## AlInSb₂ (I4̄2d), +1% (001) biaxial strain
PBEsol results
atomic volume: 32.1 A^3/atom

## Gd2Au6Zn3 (R-3c)
PBE+U results
atomic volume: 19.9 A^3/atom

## Ti4CN3 (Cmmm), +1% biaxial strain in the (001) plane
PBEsol results
atomic volume: 9.6 A^3/atom

## KTaO3 (Pm-3m), +1.6% biaxial strain in the (001) plane
GW (G₀W₀@LDA) results
computed smallest direct gap: 4.177 eV
measured: unstrained KTaO3 (Pm-3m): smallest direct gap = 4.35 eV (single crystal, spectroscopic ellipsometry)

## HgSe₂Zn (P3m1)
PBE results
ρ_calc: 6.504 g/cm3
mean nearest-neighbour (NN) spacing: 2.565 Å
unit-cell parameter a: 4.228 Å
unit cell dimension c: 20.98 Å
average of the 4 shortest interatomic distances from the Se site: 2.604 Å

## AlN₃ScY (P3m1)
PBEsol results
atomic volume: 11.2 A^3/atom

## AlIn₂O₆Sc (P6̄m2)
MACE-MPA-0 (machine-learned potential) results
enthalpy of formation: -2.53 eV per atom

## hcp Ru (P6₃/mmc), -0.8% (101̄0) biaxial strain
GFN1-xTB (tight binding) results
softest optical mode frequency at q = 0 (negative if unstable): 162.3 cm-1

## AuPd (R3̄m), -0.5% (101̄0) biaxial strain
r2SCAN+rVV10 results
atomic volume: 16.0 A^3/atom

## Al₂Cu₅Pt (R3̄m)
PBE results
enthalpy of formation: -0.27 eV per atom

## Al₃O₆Sc (P3̄m1)
PET-MAD-S 1.6 (machine-learned potential) results
atomic volume: 9.7 A^3/atom

## GeSi₄Sn₃ (P2), [010] axis strained uniaxially by +1%
PBEsol results
density of states within about 0.2 eV of the Fermi energy: 0.043 states/eV per atom
strain energy Es: 0.598 meV atom⁻¹
uniaxial stress (tension positive): 0.767 GPa

## marcasite CrSb₂
PBEsol results
enthalpy of formation: 0.11 eV per atom

## BN₂Sb (P3m1)
PET-OMAD-S (machine-learned potential) results
c11: 366.4 GPa
c12: 168.1 GPa
c13: 26.23 GPa
c33: 174.7 GPa
c44: -28.32 GPa

## B3 AgBr
r2SCAN+D3(BJ)+SOC results
θD from the mean sound velocity: 56.21 K
measured: AgBr (Fm-3m): Debye temperature = 140 K (calorimetric, fit at T near theta/2)

## β-Si3N4 (P63/m), started as P63
HSE06@PBE results
computed band gap Eg: 5.72 eV
measured: Si3N4 (amorphous): band gap = 5.0 eV (approximate value)